Calculated properties

## Pt8ZrSn7 in P-6m2, far pair
r2SCAN results
lattice parameter a: 8.300 Å
lattice constant c: 10.94 Å
shortest Zr–Zr distance: 5.469 Å

## Ti3Ni4Si4 in C2/m, Zr substituting for Ti (6-fold site), 1 in 9
r2SCAN results
lattice parameter a: 7.318 Å
cell parameter along the b axis: 12.15 Å
lattice constant c: 3.709 Å
average distance from the dopant site to its 6 nearest neighbors: 2.709 Å
atomic volume change ΔΩ/Ω0: 1.021 %

## Cu4PtTi in F-43m, Pt-site Pd, Pd doping level: 25%
r2SCAN results
lattice parameter a: 6.724 Å
average distance from the dopant site to its 16 nearest neighbors: 2.821 Å
atomic volume change ΔΩ/Ω0: 0.144 %

## GaAlS2Se in Cm
r2SCAN results
lattice parameter a: 12.43 Å
cell parameter along the b axis: 3.752 Å
lattice constant c: 5.479 Å

## Zn3CdSe2Te2 in Amm2, Te-site Sb (next to 2 Cd and 2 Zn), 1-in-8 replacement
r2SCAN results
lattice parameter a: 4.162 Å
cell parameter along the b axis: 8.578 Å
lattice constant c: 12.11 Å
average distance from the dopant site to its 4 nearest neighbors: 2.666 Å
atomic volume change ΔΩ/Ω0: -0.263 %

## In2B2As3Sb in Cm
r2SCAN results
lattice parameter a: 12.94 Å
cell parameter along the b axis: 3.815 Å
lattice constant c: 7.031 Å
density: 5.790 g/cm^3
nearest-neighbor distance averaged over all atoms: 2.258 Å
cell angle beta (conventional cell): 99.03 deg

## MnP-type PdSi in Pnma, Ge substituting for Si, 1 in 16
r2SCAN results
lattice parameter a: 5.610 Å
cell parameter along the b axis: 3.436 Å
lattice constant c: 6.161 Å
average distance from the dopant site to its 8 nearest neighbors: 2.625 Å
atomic volume change ΔΩ/Ω0: 0.584 %

## Nb4BaO6 in Cmmm, Nb-site Sb (5-fold site), 1-in-12 replacement
r2SCAN results
lattice parameter a: 5.979 Å
cell parameter along the b axis: 5.968 Å
lattice constant c: 8.285 Å
average distance from the dopant site to its 5 nearest neighbors: 2.211 Å
atomic volume change ΔΩ/Ω0: 2.379 %

## orthorhombic ZnGeN2, Zn-site Cu, 1-in-8 replacement
r2SCAN results
lattice parameter a: 5.417 Å
cell parameter along the b axis: 6.447 Å
lattice constant c: 5.190 Å
average distance from the dopant site to its 4 nearest neighbors: 2.034 Å
atomic volume change ΔΩ/Ω0: -0.158 %

## AgInZrTe3 in P-1, As substituting for Te (3-fold site), 1 in 18
PBEsol results
lattice parameter a: 4.061 Å
cell parameter along the b axis: 8.633 Å
lattice constant c: 9.894 Å
average distance from the dopant site to its 3 nearest neighbors: 2.641 Å
atomic volume change ΔΩ/Ω0: -1.553 %

## Al2Ga2P3Sb in Pm, Sb-site Te, 1-in-4 replacement
r2SCAN results
lattice parameter a: 5.603 Å
cell parameter along the b axis: 3.979 Å
lattice constant c: 7.987 Å
average distance from the dopant site to its 4 nearest neighbors: 2.697 Å
atomic volume change ΔΩ/Ω0: -0.118 %

## wurtzite ZnS in P63mc, Sb substituting for Zn, 25% Sb
PBEsol results
lattice parameter a: 3.735 Å
lattice constant c: 6.963 Å
average distance from the dopant site to its 4 nearest neighbors: 2.769 Å
atomic volume change ΔΩ/Ω0: 9.267 %

## H4CoO2Br2 in C2/m
PBEsol results
lattice parameter a: 9.020 Å
cell parameter along the b axis: 8.350 Å
lattice constant c: 3.713 Å

## Ni2CoRu4 in Fmm2
r2SCAN results
lattice parameter a: 3.723 Å
cell parameter along the b axis: 3.722 Å
lattice constant c: 24.98 Å
density: 11.14 g/cm^3
nearest-neighbor distance averaged over all atoms: 2.545 Å
avg. distance from Ru to its 8 NNs: 2.600 Å

## Sc2MnTeO8 in Cmmm, Se substituting for Te, 1 in 4
r2SCAN results
lattice parameter a: 6.469 Å
cell parameter along the b axis: 6.779 Å
lattice constant c: 6.066 Å
average distance from the dopant site to its 6 nearest neighbors: 1.824 Å
atomic volume change ΔΩ/Ω0: -1.247 %

## La3NiBi in R-3m
r2SCAN results
lattice parameter a: 7.669 Å
lattice constant c: 9.409 Å
density: 7.114 g/cm^3
nearest-neighbor distance averaged over all atoms: 2.937 Å
avg. distance from Ni to its 6 NNs: 2.713 Å

## AuLaS2 in Pbcm, S-site As (5-fold site), 1-in-16 replacement
r2SCAN results
lattice parameter a: 6.283 Å
cell parameter along the b axis: 7.466 Å
lattice constant c: 7.934 Å
average distance from the impurity site to its closest neighbour: 2.615 Å
atomic volume change ΔΩ/Ω0: 0.894 %

## RhZrMg2 in F-43m, Mg-site Cd (next to 4 Mg and 4 Zr), 1-in-16 replacement
r2SCAN results
lattice parameter a: 6.611 Å
average distance from the dopant site to its 8 nearest neighbors: 2.870 Å
atomic volume change ΔΩ/Ω0: 0.127 %

## Al3Ga4As6Sb in Cm
r2SCAN results
lattice parameter a: 7.030 Å
cell parameter along the b axis: 4.061 Å
lattice constant c: 23.33 Å

## BaCaF2 in R-3m
r2SCAN results
lattice parameter a: 4.392 Å
lattice constant c: 18.90 Å
density: 3.397 g/cm^3
nearest-neighbor distance averaged over all atoms: 2.358 Å
minimum distance between any two atoms: 2.247 Å

## Pt5S8Se2 in P-3m1
r2SCAN+D3(BJ) results
lattice parameter a: 3.583 Å
lattice constant c: 25.71 Å

## Zn2Cd3MgO6 in Cm
r2SCAN results
lattice parameter a: 18.32 Å
cell parameter along the b axis: 3.404 Å
lattice constant c: 5.313 Å

## WCoSrBaO6 in F-43m
r2SCAN results
remark: not the ground state
lattice parameter a: 7.992 Å

## 1T-VSe2, Se-site Sb, 1-in-18 replacement
rVV10 results
lattice parameter a: 3.419 Å
lattice constant c: 6.196 Å
average distance from the dopant site to its 3 nearest neighbors: 2.831 Å
atomic volume change ΔΩ/Ω0: 0.466 %

## Al2Cu2Ni in R-3m
r2SCAN results
lattice parameter a: 2.680 Å
lattice constant c: 30.84 Å

## TiCaF6 in R-3
PBEsol results
lattice parameter a: 5.776 Å
lattice constant c: 14.28 Å

## Ca2ZrPd9 in P4/mmm, Pt substituting for Pd (site 3 of 4), 1 in 18
r2SCAN results
lattice parameter a: 4.057 Å
lattice constant c: 12.19 Å
average distance from the dopant site to its 12 nearest neighbors: 2.895 Å
atomic volume change ΔΩ/Ω0: -0.088 %

## ThFe2Si2 in I4/mmm
PBEsol results
lattice parameter a: 4.001 Å
lattice constant c: 9.514 Å
observed: a = 4.038, c = 9.82 Å (diffraction)

## TiSrBaS4 in P2_1/m
r2SCAN results
lattice parameter a: 6.868 Å
cell parameter along the b axis: 6.783 Å
lattice constant c: 8.668 Å

## Ga4AuSr2Ge3 in P-4m2
r2SCAN results
lattice parameter a: 4.624 Å
lattice constant c: 10.16 Å

## ZnCd4Te5 in Cm
r2SCAN results
lattice parameter a: 15.16 Å
cell parameter along the b axis: 4.565 Å
lattice constant c: 11.21 Å

## SnPtGe in F-43m
r2SCAN results
lattice parameter a: 6.268 Å
density: 10.43 g/cm^3
nearest-neighbor distance averaged over all atoms: 2.714 Å
minimum distance between any two atoms: 2.714 Å